Q: What does PBEsol give for a neutral thallium vacancy defect in YbTlSSe (R3m, No. 160) (28 atoms per supercell)?
A: The average outward breathing displacement of the defect's nearest neighbours is 0.039 Å and the largest displacement magnitude among host-lattice atoms is 0.087 Å.

In experiments on Li15Si4 (I-43d), the formation enthalpy is -436 kJ/mol (by scanning calorimetry of its transformation).
Q: What does PET-OMAD-S (machine-learned potential) give for Li15Si4 (I-43d, No. 220)?
A: The ΔEf is -0.24 eV/atom.